Simulation summary

According to PBEsol, N$_2$TaW in Pmm2 (-0.5% biaxial strain parallel to (010)) has a lattice parameter along the a axis of 2.848 Å, a unit cell dimension b of 2.897 Å, a cell length c of 4.972 Å, a density of 15.90 g/cm³, an average distance from each atom to its closest neighbor of 2.188 Å and a shortest W–neighbor distance in the first coordination shell of 2.186 Å.
At the MACE-MPA-0 (machine-learned potential) level, Ag$_3$Rh$_3$Sb$_2$ in P4mm shows an incompressibility of 108 GPa.
According to PBEsol, Mg4Se3Te in P3m1 (+1.6% uniaxial strain along [1-100], other dimensions held) has an E$_{strained}$ − E$_{unstrained}$ of 1.359 meV atom⁻¹ and a uniaxial stress σ (positive in tension) of 1.014 GPa.
At the PET-OMat-S+D3(BJ) (machine-learned potential) level, SSe$_2$TeZn$_4$ in P$\bar{4}$2m shows a polycrystalline shear modulus in the Voigt-Reuss-Hill approximation of 26.80 GPa, a Young's modulus (Voigt–Reuss–Hill average) of 70.09 GPa, a stiffness matrix element C11 of 82.32 GPa, a stiffness matrix element C12 of 49.18 GPa, a stiffness matrix element C13 of 50.18 GPa and a stiffness matrix element C33 of 82.63 GPa.
At the r2SCAN level, ScCuS2 in P3m1 (-2.4% uniaxial strain along [0001]) shows a theoretical smallest valence-to-conduction band gap at the same k-point of 1.855 eV. As measured, unstrained ScCuS2 (P3m1) has a smallest direct gap of 2.3 eV (optical absorption).
According to PBEsol, CaP$_4$Pd$_4$Zr in C2/m has a D(E) averaged from about 0.2 eV below to about 0.2 eV above E$_F$ of 0.343 states/eV per atom.
At the PET-OMAD-S (machine-learned potential) level, Hf5C3Al2 in C2/m (at 3 GPa) shows a cell volume per atom of 15.2 Å3/atom.
According to r2SCAN+D3(BJ)-ATM+SOC, pyrite iridium oxide (-1% biaxial strain parallel to (111)) (remark: doubtful) has a D(E) averaged from about 0.4 eV below to about 0.4 eV above E$_F$ of 0.572 states/eV per atom.
At the LDA level, TaTi in Cmmm shows a density of 11.49 g/cm³, an average distance from each atom to its closest neighbor of 2.778 Å, a lattice parameter along the a axis of 3.194 Å, a unit cell dimension b of 4.553 Å, a cell length c of 4.546 Å and an average of the 8 shortest interatomic distances from the Ta site of 2.779 Å.
At the GFN1-xTB (tight binding) level, NbO$_8$Ti$_3$ in P2/m (-1% biaxial strain parallel to (010)) shows a D(E) averaged from about 0.4 eV below to about 0.4 eV above E$_F$ of 0.351 states/eV per atom, an E$_{strained}$ − E$_{unstrained}$ of 1.535 meV atom⁻¹ and a half-trace of the in-plane stress tensor (compression negative) of -2.514 GPa.
According to EAM (force field), Fe3Co2 in Fmmm has an incompressibility of 181 GPa.
According to PBE, AlPdYZn in F$\bar{4}$3m (in the unit cell of ScPdZnAl) has an average distance from each atom to its closest neighbor of 2.770 Å and an average of the 8 shortest interatomic distances from the Y site of 2.770 Å.